Calculated properties

graphane (CH) (P-3m1, trigonal) | GW (G0W0 from PBE) | calculated energy gap 5.58 eV
monoclinic Sn6SSe3Te2 (C2/m, monoclinic), with the lattice vectors of Ge6SSe3Te2 | r2SCAN | calculated energy gap 0.00 eV
rhombohedral Sn3SSe5 (R3, rhombohedral), -1.5% (0001) biaxial strain | HSE06@PBE | calculated energy gap 1.15 eV; vs experiment: unstrained Sn3SSe5 (alloy, P-3m1): optical gap = 1.41 eV (300 K, piezoreflectance)
rock-salt lithium bromide | PBE0@PBE | calculated energy gap 7.06 eV; vs experiment: band gap = 7.6 eV (rock salt, mostly low-temperature values)
tetragonal MnFePdNi5 (P4/mmm, tetragonal) | r2SCAN | calculated energy gap 0.00 eV
orthorhombic HfZrTi2Se8 (C222, orthorhombic), -0.75% (010) biaxial strain | r2SCAN | calculated energy gap 0.00 eV
cubic calcium titanium oxide (Pm-3m, cubic) | HSEsol | calculated energy gap 3.32 eV; vs experiment: CaTiO3 (Pnma): band gap = 3.62 eV
monoclinic vanadia (C2/m, monoclinic), with the lattice vectors of Ta2O5 | PBE0 | calculated energy gap 2.68 eV; vs experiment: unstrained V2O5 (Pmmn): band gap = 2.23 eV